Computed values

rVV10 run on Mo2Cu (I4/mmm) finished: volume = 15.1 Å³/atom
rev-vdW-DF2 run on ReO3 (rhenium trioxide) (P4/mmm) finished: volume = 13.2 Å³/atom; vs observed: ReO3 (Pm-3m): volume 13.02 Å³/atom (diffraction)
DFT (PBEsol) run on Pb4STe3 (C2/m) finished: volume = 31.3 Å³/atom
PET-MAD-S 1.6 (machine-learned potential) run on Pb3Sn2Se5 (Immm) finished: volume = 28.8 Å³/atom
vdW-DF3-opt2 run on MgGeSe2 (P-3m1) finished: volume = 21.8 Å³/atom
EAM (force field) run on Pt2CoNiCu2Al4 (Cm) finished: volume = 14.7 Å³/atom
SCAN run on zinc-blende MgSe (F-43m), -1.5% biaxial strain in the (110) plane finished: volume = 25.7 Å³/atom
DFT-LDA run on NaH2N (P-421m), (001) in-plane biaxial strain of -0.5% finished: volume = 8.7 Å³/atom; vs observed: unstrained NaH2N (Fddd): volume 11.79 Å³/atom (diffraction)